DFT results

1. BiInO3 (Pna21): the RPA on formation and cohesion (on r2SCAN's orbitals) cohesive energy E_coh from ACFDT-RPA 4.03 eV/atom
2. ZnZr3 (Pm-3m): the RPA on formation and cohesion (on r2SCAN's orbitals) cohesive energy E_coh from ACFDT-RPA 4.84 eV/atom
3. ZnCo8 (I4/mmm): the RPA on formation and cohesion (on r2SCAN's orbitals) cohesive energy E_coh from ACFDT-RPA 3.77 eV/atom
4. MgSiO3 (Pbcn): the RPA on formation and cohesion (on r2SCAN's orbitals) cohesive energy E_coh from ACFDT-RPA 5.77 eV/atom, E_f (RPA) -3.13 eV/atom [expt.: formation enthalpy = -3086.2 kJ/mol for Mg2Si2O6 (protoenstatite, 298 K)]
5. BeSiP2 (I-42d): the RPA on formation and cohesion (on r2SCAN's orbitals) cohesive energy E_coh from ACFDT-RPA 4.08 eV/atom, E_f (RPA) -0.50 eV/atom
6. SrHfO3 (Pnma): the RPA on formation and cohesion (on r2SCAN's orbitals) cohesive energy E_coh from ACFDT-RPA 6.71 eV/atom, E_f (RPA) -3.66 eV/atom [expt.: formation enthalpy = -1784 kJ/mol, or -3.697 eV/atom (298 K, Kubaschewski's thermochemical tables)]
7. AlMg2AgSe4 (I-42m): the RPA on formation and cohesion (on r2SCAN's orbitals) cohesive energy E_coh from ACFDT-RPA 3.43 eV/atom, E_f (RPA) -1.155 eV/atom
8. tI32-BaGe3: the RPA on formation and cohesion (on r2SCAN's orbitals) cohesive energy E_coh from ACFDT-RPA 3.64 eV/atom, E_f (RPA) -0.297 eV/atom
9. Zr2Si (I4/mcm): the RPA on formation and cohesion (on r2SCAN's orbitals) cohesive energy E_coh from ACFDT-RPA 6.25 eV/atom
10. Zn5Fe4 (I4/mmm): the RPA on formation and cohesion (on r2SCAN's orbitals) cohesive energy E_coh from ACFDT-RPA 2.48 eV/atom, E_f (RPA) 0.01 eV/atom
11. HfSrP2 (R-3m): the RPA on formation and cohesion (on r2SCAN's orbitals) cohesive energy E_coh from ACFDT-RPA 4.96 eV/atom, E_f (RPA) -1.32 eV/atom
12. Al2SrSb2O7 (R32): the RPA on formation and cohesion (on r2SCAN's orbitals) cohesive energy E_coh from ACFDT-RPA 5.12 eV/atom, E_f (RPA) -2.57 eV/atom